First-principles data

rock-salt BaSe [Fm-3m] / SevenNet-0+D3(BJ) (machine-learned potential) / volume 36 Å3/atom [lab value: volume = 35.94 Å³/atom (diffraction)]
B2 PdCu [Pm-3m, cubic] / DFT (PBE) (remark: without LO-TO splitting) / maximum zone-center phonon frequency (no LO-TO splitting) 210 cm^-1
W [Im-3m] / DFT (PBEsol) / a 3.153 Å / density 19.48 g/cm^3 / mean nearest-neighbor separation 2.730 Å / average nearest-neighbor distance around W (CN = 8) 2.730 Å [lab value: a = 3.17 Å (bcc), density = 19.3 g/cm³ (cubic)]
W4Al2CN [P-3m1] / DFT (PBEsol) / density 13.22 g/cm^3 / mean nearest-neighbor separation 2.302 Å / a 2.867 Å / lattice parameter c 14.39 Å / ⟨d⟩ from the W site to its 3 NNs 2.147 Å